Calculated properties

With GGA-PBEsol, we obtain for BaZn (Pnma, no. 62) a crystal density of 5.085 g/cm³, an avg. NN distance rNN of 2.939 Å, an a of 9.376 Å, a lattice parameter b of 4.598 Å, a unit-cell parameter c of 6.142 Å and a mean bond length between the Zn site and its 9 nearest neighbours of 3.309 Å. With r²SCAN, we obtain for Ta3Sn (Pm-3n) (+2% biaxial strain in the (110) plane) a crystal density of 14.55 g/cm³, an avg. NN distance rNN of 2.725 Å, a minimum distance from Sn to its nearest neighbors of 2.957 Å, a longest Sn bond length in the first coordination shell of 3.003 Å and a perpendicular strain ε⊥ along the (110) normal of -2.424 %. Calculations on CO₂ (Pbcn, no. 60) with HSE06+D3 yield a crystal density of 1.576 g/cm³, an avg. NN distance rNN of 1.162 Å, a unit-cell parameter c of 5.948 Å and a minimum C–neighbor distance d_min of 1.162 Å. Measurements on CO2 (solid, Pa-3) find a density of 1.563 g/cm³ (dry ice). Calculations on ordered La₄YSbSe₀.₅S₁.₅ (C2/m, no. 12) with r²SCAN yield a crystal density of 5.809 g/cm³, an avg. NN distance rNN of 3.025 Å, an a of 13.45 Å, a lattice parameter b of 8.424 Å, a unit-cell parameter c of 9.494 Å and a conventional unit-cell parameter β of 114.8 °. With r²SCAN, we obtain for Ra₂LaOsO₆ (Fm3̄m, no. 225) (biaxially strained by +3% in the (001) plane) a crystal density of 8.525 g/cm³, an avg. NN distance rNN of 2.247 Å, a minimum distance from Os to its nearest neighbors of 1.968 Å, a longest Os bond length in the first coordination shell of 2.016 Å and a perpendicular strain ε⊥ along the (001) normal of -1.564 %. Calculations on NbMnRuGa (F4̄3m, no. 216) (biaxially strained by -1.5% in the (001) plane) with GGA-PBEsol yield a crystal density of 9.749 g/cm³, an avg. NN distance rNN of 2.603 Å, a minimum distance from Nb to its nearest neighbors of 2.603 Å, a longest Nb bond length in the first coordination shell of 2.603 Å and a perpendicular strain ε⊥ along the (001) normal of 1.783 %. With r²SCAN, we obtain for Ca2MgHgP4 (I-4m2) a crystal density of 4.282 g/cm³, an avg. NN distance rNN of 2.756 Å, an a of 3.947 Å, a unit-cell parameter c of 21.35 Å and a d_avg (P site to first-shell neighbours) of 2.802 Å. With r²SCAN, we obtain for LiZrNiIn (P-43m) a crystal density of 6.767 g/cm³, an avg. NN distance rNN of 2.644 Å and an a of 6.436 Å. With r²SCAN, we obtain for K₂AgAuO₂ (C2/m, no. 12) a crystal density of 4.432 g/cm³, an avg. NN distance rNN of 2.235 Å, an a of 10.96 Å, a lattice parameter b of 5.067 Å, a unit-cell parameter c of 5.748 Å and a conventional unit-cell parameter β of 103.1 °. With r²SCAN, we obtain for BaRhPO6 (P-31c) a crystal density of 5.033 g/cm³, an avg. NN distance rNN of 1.841 Å, an a of 4.934 Å, a unit-cell parameter c of 11.49 Å and a mean bond length between the P site and its 6 nearest neighbours of 1.705 Å. With GGA-PBEsol, we obtain for FePt₆Ag (P4/mmm, no. 123) a crystal density of 18.74 g/cm³, an avg. NN distance rNN of 2.713 Å, an a of 3.898 Å, a unit-cell parameter c of 7.782 Å and a mean bond length between the Ag site and its 12 nearest neighbours of 2.792 Å. Calculations on padmaite (PdBiSe) with r²SCAN yield a crystal density of 9.533 g/cm³, an avg. NN distance rNN of 2.682 Å, an a of 6.501 Å and a mean bond length between the Bi site and its 4 nearest neighbours of 2.761 Å. In the lab, PdBiSe (P213) shows a density of 9.86 g/cm³ (padmaite) and a = 6.432 Å. Calculations on He (Fm3̄m, no. 225) (P = 4 GPa) with HSE06+D3 yield a crystal density of 0.787 g/cm³. With HSE06+D3, we obtain for N (P4₂/mnm, no. 136) a crystal density of 1.107 g/cm³, an avg. NN distance rNN of 1.102 Å, a unit-cell parameter c of 5.303 Å and a minimum N–neighbor distance d_min of 1.102 Å. As measured, N2 (solid, Pa-3) has a density of 1.03 g/cm³ (corrected to 0 K). With r²SCAN, we obtain for Cd₅HgS₅Se (Cm, no. 8) a crystal density of 5.304 g/cm³, an avg. NN distance rNN of 2.557 Å, an a of 15.49 Å, a lattice parameter b of 4.204 Å, a unit-cell parameter c of 9.986 Å and a conventional unit-cell parameter β of 105.3 °. Calculations on ordered Ga₂.₅Al₀.₅NSb₂ (C2, no. 5) with r²SCAN yield a crystal density of 5.799 g/cm³, an avg. NN distance rNN of 2.210 Å, an a of 16.14 Å, a lattice parameter b of 5.681 Å, a unit-cell parameter c of 5.560 Å and a conventional unit-cell parameter β of 90.42 °. Calculations on ordered PbZn₀.₅Hg₀.₅Te₂ (Cmmm, no. 65) with r²SCAN yield a crystal density of 7.682 g/cm³, an avg. NN distance rNN of 2.894 Å, an a of 9.102 Å, a lattice parameter b of 12.70 Å, a unit-cell parameter c of 4.453 Å and a mean bond length between the Zn site and its 6 nearest neighbours of 3.107 Å. Calculations on Ca₂ScBiSn₂O₉ (Cmmm, no. 65) with r²SCAN yield a crystal density of 5.995 g/cm³, an avg. NN distance rNN of 2.124 Å, an a of 5.679 Å, a lattice parameter b of 17.25 Å, a unit-cell parameter c of 4.046 Å and a mean bond length between the Ca site and its 12 nearest neighbours of 2.869 Å. Calculations on La₃Ni₂S₆ (I4/mmm, no. 139) with r²SCAN yield a crystal density of 4.994 g/cm³, an avg. NN distance rNN of 2.567 Å, an a of 4.639 Å, a unit-cell parameter c of 22.45 Å and a d_avg (S site to first-shell neighbours) of 2.571 Å. Calculations on MnCo₅Sb (P4/mmm, no. 123) with GGA-PBEsol yield a crystal density of 9.224 g/cm³, an avg. NN distance rNN of 2.407 Å, an a of 3.468 Å, a unit-cell parameter c of 7.054 Å and a d_avg (Co site to first-shell neighbours) of 2.437 Å. With HSE06+D3, we obtain for SiI₃At (Pmn2₁, no. 31) a crystal density of 4.199 g/cm³, an avg. NN distance rNN of 2.454 Å, an a of 9.209 Å, a lattice parameter b of 7.374 Å, a unit-cell parameter c of 7.207 Å and a d_avg (I site to first-shell neighbours) of 2.437 Å. Calculations on TiAl3-type VPt₃ with r²SCAN yield a crystal density of 17.88 g/cm³, an avg. NN distance rNN of 2.733 Å, an a of 3.865 Å, a unit-cell parameter c of 7.911 Å and a mean bond length between the Pt site and its 12 nearest neighbours of 2.754 Å. As measured, it has a = 3.839, c = 7.796 Å (diffraction). Calculations on Mg₂NiGaO₆ (R3, no. 146) with r²SCAN yield a crystal density of 4.751 g/cm³, an avg. NN distance rNN of 1.906 Å, an a of 5.019 Å, a unit-cell parameter c of 13.12 Å and a mean bond length between the Ni site and its 6 nearest neighbours of 1.882 Å. With r²SCAN, we obtain for Mg₃Hg₄STe₆ (R3m, no. 160) a crystal density of 5.987 g/cm³, an avg. NN distance rNN of 2.761 Å, an a of 4.548 Å, a unit-cell parameter c of 77.71 Å and a mean bond length between the Mg site and its 4 nearest neighbours of 2.755 Å. With r²SCAN, we obtain for YCu (Cmcm) a crystal density of 5.878 g/cm³, an avg. NN distance rNN of 2.756 Å, an a of 3.746 Å, a lattice parameter b of 10.25 Å, a unit-cell parameter c of 4.487 Å and a mean bond length between the Cu site and its 9 nearest neighbours of 2.893 Å. Calculations on BaPb₃ (Pm3̄m, no. 221) with r²SCAN yield a crystal density of 9.474 g/cm³, an avg. NN distance rNN of 3.610 Å, an a of 5.105 Å and a mean bond length between the Ba site and its 12 nearest neighbours of 3.610 Å. Experimentally, BaPb3 (Mg3In type, R-3m) has a density of 9.62 g/cm³ (single crystal, X-ray density, single-crystal X-ray diffraction). Calculations on YCo2In (P63/mmc) with r²SCAN yield a crystal density of 7.420 g/cm³, an avg. NN distance rNN of 2.598 Å, an a of 4.520 Å, a unit-cell parameter c of 8.134 Å and a mean bond length between the Co site and its 11 nearest neighbours of 2.855 Å. Calculations on rocksalt YN (uniaxial strain ∥ [001]: +1%) with HSE yield a crystal density of 5.842 g/cm³, an avg. NN distance rNN of 2.436 Å, a minimum distance from Y to its nearest neighbors of 2.436 Å, a longest Y bond length in the first coordination shell of 2.465 Å and a ⟨ε⊥⟩ of -0.208 %. When unstrained YN (Fm-3m) is measured, the density is 5.887 g/cm³ (X-ray). With GGA-PBEsol, we obtain for GdZn₂Ge₂ (I4/mmm, no. 139) a crystal density of 7.862 g/cm³, an avg. NN distance rNN of 2.655 Å, an a of 4.019 Å, a unit-cell parameter c of 11.33 Å and a mean bond length between the Zn site and its 4 nearest neighbours of 2.547 Å. Calculations on SrPt₃B (P4mm, no. 99) with r²SCAN yield a crystal density of 13.73 g/cm³, an avg. NN distance rNN of 2.310 Å, an a of 4.057 Å, a unit-cell parameter c of 5.025 Å and a mean bond length between the Sr site and its 16 nearest neighbours of 3.157 Å. With GGA-PBEsol, we obtain for TaAg₈ (I4/mmm, no. 139) a crystal density of 11.48 g/cm³, an avg. NN distance rNN of 2.829 Å, an a of 8.824 Å, a unit-cell parameter c of 3.879 Å and a mean bond length between the Ta site and its 12 nearest neighbours of 2.858 Å. Calculations on Sr₂CaCl₆ (C2/m, no. 12) with r²SCAN yield a crystal density of 2.810 g/cm³, an avg. NN distance rNN of 2.782 Å, an a of 12.16 Å, a lattice parameter b of 4.127 Å, a unit-cell parameter c of 10.08 Å and a conventional unit-cell parameter β of 91.44 °.